Computed values

formula, symmetry, system, functional, remark, result, experiment
LiPd2Sn, Fm-3m, "Zn-on-Li substitution, 1 out of 8", DFT (PBEsol), -, density of states within about 0.4 eV of the Fermi level 0.402 states/eV per atom, -
Sc2GaAlS6, R3, -, MACE-MPA-0 (machine-learned potential), -, elastic constant C44 30.44 GPa; highest zone-centre vibration of the computed cell 334.1 cm⁻¹, -
MoSeTe, -, two-dimensional (2D) nanosheet, DFT (PBEsol), doubtful, ionization energy 5.20 eV, -
Sc2GaAlO6, R3, -, SevenNet-0+D3(BJ) (machine-learned potential), -, volume 10.3 Å³/atom, -
Ba2SnPbO6(100) surface, I4/m, t_film = 11.8 Å, PBE0@PBE, -, electron affinity 5.46 eV, -
B2 cobalt monoaluminide(110) surface, -, t_film = 8.0 Å, DFT (PBE), -, surface energy 2.30 J/m2, -
NbWSe4, P-6m2, -, r²SCAN+D3(BJ), -, lattice constant a 3.376 Å; lattice constant c 12.93 Å, -
TaWS3Se, C2/m, "sheet, 1 layer", rev-vdW-DF2, doubtful, work function 5.72 eV, -
NbCoTe2, P2_1/c, "two-dimensional (2D) nanosheet, 1L", DFT (PBE), doubtful: it includes the strain energy of another functional's geometry, energy of formation -0.28 eV/atom, -
fluorite-type nickel disilicide, -, "Bi-on-Si substitution, 1 out of 16", DFT (PBEsol), -, density of states within about 0.4 eV of the Fermi level 0.314 states/eV per atom, -
WTe2, -, "Sc substituting for W in a sheet, 1 in 12", DFT (PBE), -, lattice constant a 3.603 Å; height between the outermost atoms 3.665 Å; mean distance from the doped site to its 6 nearest neighbours 2.867 Å; change in area per atom 2.000 %, -
Bi2Pd(100) surface, I4/mmm, t_film = 8.4 Å, DFT (PBEsol), -, density of states within about 0.2 eV of the Fermi level 0.515 states/eV per atom, -
palladium (Pd), -, "neutral C interstitial, 27-atom host supercell, chemical potentials taken from the elemental phases", DFT (r2SCAN), -, defect formation energy 0.30 eV, -
SiGe, Cmc2_1, -, DFT (PBEsol), -, lattice constant a 3.901 Å; lattice constant b 6.754 Å; lattice constant c 6.443 Å; density 3.941 g/cm³; mean distance to the nearest neighbour 2.393 Å; mean distance from Ge to its 4 nearest neighbours 2.398 Å, -
δ-gallium monoselenide, -, "two-dimensional (2D) nanosheet, 1L", r²SCAN+D3(BJ)-ATM, -, computed band gap 2.56 eV, "GaSe (P63mc): band gap 3.0 eV (film, 2 layers, 77 K, scanning tunnelling spectroscopy)"
TaMoN2, P-3m1, "C substituting for N, 5.56% C", DFT-LDA, -, density of states within about 0.4 eV of the Fermi level 0.366 states/eV per atom, -